Simulation summary

Formula	Space group	System	Functional	Remark	Result	experimental value
RbMnP	P4/nmm	-	LDA	-	D(E) averaged from about 0.2 eV below to about 0.2 eV above EF 0.775 states/eV per atom; spin polarization near the Fermi level -46.77 %; maximum spin magnetic moment on a single atom 1.839 μ_B	ordered moment = 3.87 μB (powder, for Mn, 12.5 K, neutron diffraction)
HfRhCuZn	I-4m2	-	PET-OMat-S (machine-learned potential)	-	VRH shear modulus G 27.57 GPa; aggregate Young's modulus Y (VRH) 77.98 GPa; elastic stiffness constant C11 155.5 GPa; elastic stiffness constant C12 152.2 GPa; elastic stiffness constant C13 136.5 GPa; elastic stiffness constant C33 208.7 GPa	-
Ca2PH	P4/nmm	-	PBEsol	-	lowest zone-center optical phonon frequency (negative if imaginary) 109.2 1/cm; mean electronic dielectric constant ε∞ 8.421; n∞ (orientational average) 2.902	-
MgTaRu2	P4/mmm	-	PBEsol+DMFT	-	maximum dynamically screened moment of a d shell in the paramagnetic state 0.079 μ_B; instantaneous d-shell moment (maximum over sites) 1.418 μ_B; quasiparticle mass enhancement 1/Z 1.096	-
CaAl2Se2S2	P-4	-	PET-OMat-S (machine-learned potential)	without LO-TO splitting	highest phonon wavenumber at q = 0 (without LO–TO splitting) 464 1/cm	-
MnRu2As	P4/mmm	spins up-up-down	PBEsol	doubtful	ΔE vs. the calculation with initially parallel spins 47.03 meV per Mn atom	-
LaCoZn	P-62m	-	optB88-vdW	doubtful: it includes the strain energy of another functional's geometry	formation energy per atom -0.22 eV atom⁻¹	-
Al2Co5Ni	I4/mmm	-	EAM (force field)	-	bulk modulus 129 GPa	-
SnV2S6	C2/m	spins alternating (010) planes	HSE06+D3(BJ)	-	calculated Eg 0.00 eV	-
Cr2PdTe6	P-31m	at 8 GPa	PBEsol	-	relative volume change -10.64 %	-
anatase TiO2	I4_1/amd	+2.25% shear strain between [001] and [100]	mBEEF	-	hole effective mass (harmonic mean over directions) 1.539 m₀; strain energy 0.879 meV atom⁻¹; stress in shear 1.026 GPa	unstrained TiO2 (anatase, I41/amd): hole mass = 0.8 m_e (298 K)
cementite-type Ni3C	-	-	OFR2	doubtful: it includes the strain energy of another functional's geometry	relative energy vs. the R-3c polymorph 23.67 meV atom⁻¹	-